{"formula": "wurtz-stannite Li₂CdSnS₄", "xc": "Boltzmann equation in r²SCAN+rVV10", "r2SCAN BTE coherent share of κ_lat at room temperature [%]": 2.00, "ratio of κ_L in the most conductive direction to that in the least conductive at room temperature (Boltzmann transport, r²SCAN)": 2.40, "worst-direction phonon thermal conductivity k_ph at room temperature (Boltzmann transport, r2SCAN) [W m-1 K-1]": 3.12, "mean relative phonon linewidth at room temperature (dispersion-corrected r2SCAN) [%]": 1.3, "orientation-averaged phonon thermal conductivity at room temperature from r²SCAN Boltzmann transport calculations [W m-1 K-1]": 5.35}
{"formula": "tetragonal FeNi₅P", "sg": "P4/mmm", "xc": "r2SCAN meta-GGA", "net magnetic moment μ [μB per atom]": 0.00}
{"formula": "YCo2Ge2", "sg": "I4/mmm", "xc": "r2SCAN meta-GGA", "volume [Å3/atom]": 15.8}
{"formula": "trigonal In₂Ga₄O₉", "sg": "P3̄c1", "xc": "HSE06, on the structure from r²SCAN, of the electrons alone, at long wavelengths", "HSE06 birefringence": 0.036, "refractive index n (HSE06)": 1.998}
{"formula": "trigonal YSc₂N₃", "sg": "P3̄m1", "xc": "HSE06 hybrid DFT", "a-axis lattice thermal conductivity at room temperature (BTE, HSE06) [W m-1 K-1]": 16.76, "bb component of the lattice thermal conductivity tensor at room temperature (BTE with HSE06 force constants) [W m-1 K-1]": 16.76, "lattice thermal conductivity along the c axis at room temperature (BTE, HSE06) [W m-1 K-1]": 15.05, "Λ_50 at room temperature (phonon BTE, HSE06) [nm]": 36.7, "orientation-averaged phonon thermal conductivity at room temperature excluding phonon-isotope scattering (BTE with the HSE06 hybrid functional) [W m-1 K-1]": 16.19, "relative weight of the four-phonon channel in the scattering of phonons that carry heat, from HSE06-based Boltzmann transport at room temperature [%]": 5.9}
{"formula": "cubic NaB₆", "sg": "Pm3̄m", "case": "wavelength: 800, thickness: 10", "xc": "PBEsol, from the optical spectrum", "Drude plasma frequency [eV]": 4.85}
{"formula": "monoclinic In₃GaN₄", "sg": "Cm", "xc": "r2SCAN meta-GGA", "volume [Å3/atom]": 14.5}
{"formula": "MnP-type WP", "sg": "Pnma", "case": "(011) surface", "xc": "DFT (PBEsol)", "electron work function [eV]": 5.01}
{"formula": "ullmannite-type NiSbSe", "xc": "r²SCAN, intrinsic part, bands filled at 300 K", "r2SCAN spin Hall conductivity with spin polarization parallel to the spin current [ħ/e S/cm]": 93, "intrinsic spin Hall conductivity calculated with r²SCAN [ħ/e S/cm]": 286}
{"formula": "monoclinic Sr₃Ge₂O₇", "sg": "P2₁/c", "xc": "r²SCANh, of the electrons alone, at long wavelengths", "refractive index (RI)": 1.685, "refractive index anisotropy (Δn)": 0.007}
{"formula": "monoclinic potassium holmium double tungstate", "xc": "HSE06 hybrid DFT", "ε_s": 12.8}
{"formula": "orthorhombic Hf₃B₄", "sg": "Immm", "xc": "r2SCAN meta-GGA", "volume [Å3/atom]": 11.6}
{"formula": "tetragonal MgCdTe₂", "sg": "P4̄m2", "case": "(1 0 0) facet", "xc": "r²SCAN+rVV10", "surface formation energy [J m-2]": 0.42}
{"formula": "orthorhombic BiTeBr (bismuth tellurobromide)", "sg": "Pmmn", "expt.": "BiTeBr (P3m1): formation enthalpy -127.2 kJ/mol, or -0.4394 eV/atom (298 K, from decomposition vapour pressure data)", "xc": "r²SCAN+rVV10", "enthalpy of formation [eV per atom]": -0.47}
{"formula": "tetragonal YPt₇Ge₂", "sg": "I4/mmm", "xc": "linear response in PBEsol", "electron-phonon coupling strength": 0.18}
{"formula": "Sr9Bi3N2", "sg": "P4/mmm", "xc": "r²SCAN+rVV10", "shear modulus of elasticity [GPa]": 27, "elastic modulus [GPa]": 66}
{"formula": "hexagonal Hf₂InN", "sg": "P6₃/mmc", "xc": "r2SCAN meta-GGA", "shear modulus of elasticity [GPa]": 96, "elastic modulus [GPa]": 240}
{"formula": "triclinic Ca₂V₂O₇ (calcium pyrovanadate)", "sg": "P1̄", "case": "(1 1 0) facet", "xc": "r2SCAN meta-GGA", "surface formation energy [J m-2]": 0.57}
{"formula": "ilmenite-type cadmium metastannate", "case": "carriers: holes", "xc": "full matrix elements in PBEsol, on HSE06's bands", "μ_p (full-matrix-element calculation) [cm²/Vs]": 2}
{"formula": "Mg2V4O9", "sg": "C2/c", "xc": "HSE06 hybrid DFT", "net magnetic moment μ [μB per atom]": 0.40}
{"formula": "rhombohedral MgSnO₃ (magnesium metastannate)", "sg": "R3c", "xc": "r²SCAN+rVV10", "bulk modulus B [GPa]": 179}
{"formula": "monoclinic SrGa₂O₄ (strontium gallate)", "sg": "P2₁/c", "case": "gap: HSE06, wavelength: 589, thickness: 500", "xc": "r²SCAN with independent particles and HSE06's gap", "polarization anisotropy of the absorption onset [eV]": 0.07, "optical absorption coefficient α at 589 nm [per μm]": 0.00, "photovoltaic efficiency limit for an absorber thickness of 500 nm [%]": 0.0, "high-frequency dielectric constant ε_∞ in the independent-particle approximation": 3.01, "Abbe number": 44.0}
{"formula": "orthorhombic Y₃Ni₄Ga₄", "sg": "Immm", "xc": "r2SCAN meta-GGA", "bulk modulus B [GPa]": 102}
{"formula": "K2Zn3Se4", "sg": "Ibam", "expt.": "K2Zn3Se4 (P2/c): band gap 3.0 eV (powder, diffuse reflectance)", "xc": "HSE06 hybrid DFT", "calculated smallest direct gap [eV]": 3.08}